formula & space group & functional & remark & formation energy from the elements [eV per atom] & lab value \\
\hline
Hf3Co3Ge2Si & P-6, hexagonal & r2SCAN meta-GGA & doubtful: it includes the strain energy of another functional's geometry & -0.65 & - \\
Li2FeO3 & Cmc21, orthorhombic & DFT (PBEsol) & - & -1.65 & - \\
TaNbSe5 & Pmn21, orthorhombic & DFT (PBE) & - & -0.48 & - \\
CuRhP & P-62m, hexagonal & DFT (PBE) & - & -0.23 & - \\
ordered Mg0.5Cd0.5In0.5Ga1.5O4 & R3m, rhombohedral & MACE-MPA-0 (machine-learned potential) & - & -1.96 & - \\
Mg6Ho14Rh3Co & Cm, monoclinic & DFT (PBE) & - & -0.33 & - \\
ZnGeCSe & I212121, orthorhombic & DFT (PBE) & doubtful: it includes the strain energy of another functional's geometry & 0.22 & - \\
ordered Ge0.5Sn2.5N4 & Pm, monoclinic & PET-MAD-S 1.6 (machine-learned potential) & - & 0.17 & - \\
Pr6Ni3Sn14 & Pmm2, orthorhombic & DFT (PBE) & - & -0.58 & - \\
Mn2OSe & R-3m, rhombohedral & DFT (PBEsol) & doubtful & -0.68 & - \\
K2BrI & P4/mmm & DFT (PBE) & - & -1.63 & - \\
Zr3Mn & P4/mmm, tetragonal & PET-OMat-S (machine-learned potential) & - & -0.02 & - \\
L12 Pd3Fe & Pm-3m, cubic & vdW-DF & doubtful: it includes the strain energy of another functional's geometry & -0.10 & formation enthalpy = -63.99 kJ/mol (high-temperature direct synthesis calorimetry) \\
HfTi2O6 & C2, monoclinic & r2SCAN meta-GGA & doubtful: it includes the strain energy of another functional's geometry & -3.30 & - \\
Ba2InNbO6 & Amm2, orthorhombic & DFT (PBE) & - & -2.57 & - \\
ordered W0.75Mo0.25 & R-3m, rhombohedral & rSCAN & - & 0.00 & - \\